{"formula": "FeCo2Ni2Pt", "sg": "#38", "case": "Amm2 configuration, 57% heteroatomic pairs", "xc": "r²SCAN", "total magnetic moment per atom [μB/atom]": 1.40}
{"formula": "InSnCrCl6", "sg": "#143", "xc": "r2SCAN+rVV10", "total magnetic moment per atom [μB/atom]": 0.33}
{"formula": "CrGa", "sg": "#221", "case": "+1.6% [111] uniaxial strain", "xc": "WC", "total magnetic moment per atom [μB/atom]": 0.00}
{"formula": "Co5PdFe2", "sg": "#160", "xc": "GGA-PBEsol", "total magnetic moment per atom [μB/atom]": 1.70}
{"formula": "MnAgTl2Te4", "sg": "#121", "xc": "LDA", "total magnetic moment per atom [μB/atom]": 0.48}
{"formula": "MnFe2Zn3", "sg": "#65", "xc": "r²SCAN", "total magnetic moment per atom [μB/atom]": 1.35}
{"formula": "Ti3VCo4", "sg": "P4/mmm", "xc": "EV93", "total magnetic moment per atom [μB/atom]": 0.57}
{"formula": "ScCr2AlO6", "sg": "#146", "case": "+0.8% [0001] uniaxial strain", "xc": "HSE06", "total magnetic moment per atom [μB/atom]": 0.60}
{"formula": "Co3Ni2", "sg": "#123", "case": "under biaxial strain of +2.25% in the (110) plane, other dimensions fixed", "observed": "unstrained Co0.6Ni0.4 (alloy, Fm-3m): saturation moment per atom = 1.33 μB", "xc": "HSE03", "total magnetic moment per atom [μB/atom]": 1.43}
{"formula": "Fe4IrAl5", "sg": "#123", "xc": "GGA-PBEsol", "total magnetic moment per atom [μB/atom]": 0.25}
{"formula": "BaMnAl6", "sg": "P4/mmm", "xc": "HSE06", "remark": "doubtful: it relaxed to a cell whose proportions differ from the given one's by over 8%", "total magnetic moment per atom [μB/atom]": 0.54}
{"formula": "MnMoO4", "sg": "C2/c", "xc": "rVV10", "remark": "not the ground state", "total magnetic moment per atom [μB/atom]": 0.83}
{"formula": "MnCo3", "sg": "P4/mmm", "observed": "Co0.75Mn0.25 (alloy, Fm-3m): saturation moment per atom = 0.5 μB (magnetisation)", "xc": "GGA-PBEsol", "total magnetic moment per atom [μB/atom]": 1.89}
{"formula": "BeAg2VSe4", "sg": "#82", "xc": "HSE06", "total magnetic moment per atom [μB/atom]": 0.12}
{"formula": "Co3ZnMn8O16", "sg": "#115", "xc": "r²SCAN", "total magnetic moment per atom [μB/atom]": 0.11}
{"formula": "Mn3Ge", "sg": "#221", "case": "-3% [001] uniaxial strain", "observed": "unstrained Mn3Ge (D0_22, I4/mmm): saturation moment per atom = 0.23 μB (298 K, composition Mn3.4Ge)", "xc": "PBEsol+SOC", "total magnetic moment per atom [μB/atom]": 1.25}
{"formula": "TaCo", "sg": "Pm-3m", "case": "-3% biaxial strain in the (001) plane, other dimensions held", "xc": "r2SCAN+SOC", "remark": "not the ground state", "total magnetic moment per atom [μB/atom]": 0.90}
{"formula": "Rh2NiAg3", "sg": "C2/m", "xc": "HSE06", "total magnetic moment per atom [μB/atom]": 0.47}
{"formula": "U2Rh2Sn", "sg": "#127", "case": "+3% equibiaxial strain in (001)", "xc": "GGA-PBEsol", "total magnetic moment per atom [μB/atom]": 0.48}
{"formula": "RaCr2Bi2", "sg": "I4/mmm", "case": "at 1.5 GPa", "xc": "HSE06", "total magnetic moment per atom [μB/atom]": 0.00}
{"formula": "MgVI4", "sg": "C2/m", "case": "spins parallel", "xc": "LDA+U", "total magnetic moment per atom [μB/atom]": 0.50}
{"formula": "TaRuCoNi", "sg": "Pmmm", "xc": "r²SCAN", "total magnetic moment per atom [μB/atom]": 0.38}
{"formula": "Zn2VSe4", "sg": "#82", "xc": "GGA-PBEsol", "total magnetic moment per atom [μB/atom]": 0.14}
{"formula": "TaFeCo4", "sg": "#216", "case": "lattice fixed to that of HfFeCo4", "xc": "HSE06", "total magnetic moment per atom [μB/atom]": 1.56}